trigonal FeCoPd in P3m1, No. 156
functional: MACE-MPA-0 (machine-learned potential)
volume: 13.1 Å³/atom

Ga6TeSe5 in Cm
functional: PBE+D3(BJ)
volume: 25.5 Å³/atom

monoclinic Ag10P2S8ICl3 in Cm, No. 8
functional: PBEsol
volume: 21.1 Å³/atom

alpha-V2O5 in Pmmn
functional: SevenNet-0 (machine-learned potential)
remark: doubtful: it relaxed to a cell whose proportions differ from the given one's by over 8%
volume: 14.5 Å³/atom
observed: volume 12.80 Å³/atom (292 K, diffraction)

tetragonal Rb2KAuO in P4/mmm, No. 123
functional: PBEsol
volume: 31.0 Å³/atom

orthorhombic BaCaMg2Zn2 in Amm2, No. 38
functional: PBE
volume: 26.6 Å³/atom

BiSb5Se2Te7 in Cm
functional: r²SCAN+D3(BJ)
volume: 32.0 Å³/atom

trigonal Cd3Se2Te in P3m1, No. 156
functional: PET-OMat-S (machine-learned potential)
volume: 32.0 Å³/atom

monoclinic Ta2W2Mo2As5P in Cm, No. 8
functional: SevenNet-l3i5 (machine-learned potential)
volume: 16.7 Å³/atom

cubic Ag3AuCd4Sb4 in P-43m, No. 215
functional: PET-OMAD-S (machine-learned potential)
volume: 23.4 Å³/atom

hexagonal zinc tin nitride in P-6m2, No. 187
functional: PBEsol
volume: 12.8 Å³/atom

monoclinic bismuth monobromide in C2/m, No. 12
functional: r²SCAN+D3(BJ)
volume: 35.1 Å³/atom

monoclinic In2Ga3AlAs6 in Cm, No. 8
functional: optB88-vdW
volume: 25.9 Å³/atom

trigonal Cd2HgSeTe2 in P3m1, No. 156
functional: r²SCAN
volume: 33.3 Å³/atom

t-lanthanum vanadate
functional: r²SCAN+rVV10
volume: 15.1 Å³/atom
observed: LaVO4 (P21/c): volume 13.90 Å³/atom (293 K, diffraction)

orthorhombic Ca2Ti2O5S in Amm2, No. 38
functional: PW91
volume: 14.3 Å³/atom

monoclinic InCu3O2 in P2, No. 3
functional: MACE-MPA-0+D3(BJ) (machine-learned potential)
volume: 14.7 Å³/atom

hexagonal lanthana in P-3m1, No. 164
functional: PBEsol
volume: 16.0 Å³/atom
observed: La2O3 (Ia-3): volume 18.62 Å³/atom (diffraction)

tetragonal Fe2Co2PtNi in P4/mmm, No. 123
functional: EAM (force field)
volume: 11.5 Å³/atom

SiGeC2 in P-4m2
functional: LDA
volume: 10.8 Å³/atom

cubic BaSr3 in Fm-3m, No. 225
functional: PBEsol
volume: 53.0 Å³/atom

tetragonal MoGeSi in I4mm, No. 107
functional: PBE
volume: 14.5 Å³/atom

monoclinic AlIn2Ga9N12 in Cm, No. 8
functional: GFN1-xTB (tight binding)
volume: 13.5 Å³/atom

monoclinic Pb6TeSe2S3 in C2/m, No. 12
functional: PET-OMAD-S (machine-learned potential)
volume: 27.9 Å³/atom

tetragonal SiGeO4 in I41md, No. 109
functional: MACE-MPA-0+D3(BJ) (machine-learned potential)
volume: 8.7 Å³/atom

orthorhombic ZnInAlO4 in Imma, No. 74
functional: PBEsol
volume: 11.0 Å³/atom

CdZnCl4 in C2/m
functional: PBE+D3(BJ)
volume: 23.1 Å³/atom

trigonal LaGaTe3 in P3m1, No. 156
functional: vdW-DF2
volume: 40.7 Å³/atom

trigonal TiNbC in P3m1, No. 156
functional: PBEsol
volume: 13.2 Å³/atom

WMo in Ama2
functional: PBEsol
volume: 15.7 Å³/atom

trigonal In2AsP in P3m1, No. 156
functional: r²SCAN+D3(BJ)
volume: 26.7 Å³/atom

orthorhombic Ga3P2As in Imm2, No. 44
functional: RPBE
volume: 22.7 Å³/atom